## K4CuAgSb2 in C2/m, no. 12
r²SCAN results
formation energy from the elements: -0.46 eV per atom

## Rb2NiBr4Cl2 in I4/mmm, (101) surface, 5.8 Å film
SG4 results
electron affinity: 5.39 eV

## Ir2CoPt in P4mm, (110) surface, 7.6 Å film
vdW-DF2 results
remark: doubtful: it includes the strain energy of another functional's geometry
surface formation energy: 1.81 J/m²

## Fe3Co2Pt(10-10) slab in P-3m1, no. 164, 3.5 Å thick film
HSE06 results
mean density of states in a window of roughly ±0.2 eV centred on E_F: 0.273 states/eV per atom
spin polarization around the Fermi energy: 7.47 %

## La3Al3Si in Imm2
r²SCAN results
unit-cell parameter a: 4.283 Å
unit-cell parameter b: 4.552 Å
lattice parameter c: 19.41 Å
ρ: 4.613 g/cm3
average distance from each atom to its closest neighbor: 2.844 Å
minimum interatomic distance: 2.482 Å

## NiTl6 in P4/mmm, no. 123
PBEsol results
mean atomic volume: 25.5 Å3/atom

## Zr3AlC2 MAX phase in P63/mmc, no. 194, Ru at the Al position (Ru_{Al}), substitution level 1/6
r²SCAN results
remark: doubtful: the cells may differ in a second way, such as a distortion that only some of them made, so their differences needn't come from the stated change
doped-site bond distance d_avg, averaged over the 12 nearest neighbours: 3.126 Å

## ordered Si0.5Sn0.5(001) slab in I213, no. 199, 14.3 Å layer with hydrogen surface passivation
PBEsol results
mean density of states in a window of roughly ±0.2 eV centred on E_F: 0.178 states/eV per atom
surface energy γ relative to the bulk crystal and gas-phase H2: 0.189 J/m²

## Nb3VS12 in P1, no. 1
HSE06+D3(BJ) results
theoretical E_gap: 0.97 eV

## NbW3S7Se in P3m1, no. 156, neutral interstitial S (S_{i}), calculated in a cell of 36 atoms
LDA results
remark: doubtful: the cells may differ in a second way, such as a distortion that only some of them made, so their differences needn't come from the stated change
mean density of states in a window of roughly ±0.4 eV centred on E_F: 0.216 states/eV per atom

## PtPd3Bi8(0001) slab in R-3, no. 148, 11.7 Å thick film
HSE06 results
workfunction: 3.92 eV

## Hf2CSe in R3m, no. 160, Zr at the Hf position (Zr_{Hf}) (site 1 of 2), substitution level 1/14
HSE06 results
mean density of states in a window of roughly ±0.4 eV centred on E_F: 0.140 states/eV per atom

## Ba3AlN3 in P63/m, no. 176, neutral interstitial Al (Al_{i}), calculated in a cell of 42 atoms
r2SCAN+D4 results
total spin moment per cell: 1 Bohr magnetons
max. atomic spin moment m_s: 0.086 Bohr magnetons

## Si4CGe3(11-20) slab in P3m1, no. 156, 5.5 Å thick film
vdW-DF2 results
theoretical E_gap: 0.00 eV

## ordered LaPd2Ge1.5Si0.5 in P-4m2, no. 115, neutral La monovacancy (V_{La}), 30-atom supercell, referenced to the pure elements
optB88-vdW results
remark: doubtful: it includes the strain energy of another functional's geometry
defect formation enthalpy ΔH_f: 4.16 eV

## MgPrGa in P-62m, no. 189
PBEsol results
unit-cell parameter a: 7.335 Å
lattice parameter c: 4.489 Å
ρ: 5.595 g/cm3
average distance from each atom to its closest neighbor: 2.934 Å
minimum interatomic distance: 2.838 Å
lab value: a = 7.479, c = 4.531 Å (diffraction)

## ordered Cd0.8Zn0.2Se0.2Te0.8(010) slab in Cm, no. 8, 8.9 Å thick film
LDA results
E_vac − E_VBM: 5.56 eV

## ordered Zr0.5Ti0.5N in P-3m1, no. 164, neutral Zr monovacancy (V_{Zr}) (site 1 of 2), calculated in a cell of 48 atoms
HISS results
mean density of states in a window of roughly ±0.4 eV centred on E_F: 0.276 states/eV per atom

## Ta2CuAl5 in P4/mmm, no. 123, Au at the Cu position (Au_{Cu}), substitution level 1/4
HSE03 results
mean density of states in a window of roughly ±0.4 eV centred on E_F: 0.434 states/eV per atom

## enargite-type Cu3SbS4
r2SCAN+D4+SOC results
mean density of states in a window of roughly ±0.4 eV centred on E_F: 0.206 states/eV per atom

## SrAu2SiSe4 in I222, no. 23, Sb at the Se position (Sb_{Se}), 25% Sb substitution
r²SCAN results
unit-cell parameter a: 6.869 Å
unit-cell parameter b: 8.261 Å
lattice parameter c: 7.506 Å
doped-site bond distance d_avg, averaged over the 2 nearest neighbours: 2.578 Å
relative change in volume per atom: -2.040 %

## SrMg2H6 in P-31m, (11-20) surface, 10.2 Å film
HSE06 results
remark: doubtful: the cells may differ in a second way, such as a distortion that only some of them made, so their differences needn't come from the stated change
E_vac − E_VBM: 6.01 eV

## MgAcReO6(11-20) slab in P312, no. 149, 7.9 Å thick film
HSEsol results
theoretical E_g^dir: 2.201 eV

## Co3Pt2NiSi3 in P3m1, no. 156, Bi at the Si position (Bi_{Si}) (next to 7 Co and 1 Pt), substitution level 1/12
PBEsol results
mean density of states in a window of roughly ±0.4 eV centred on E_F: 0.741 states/eV per atom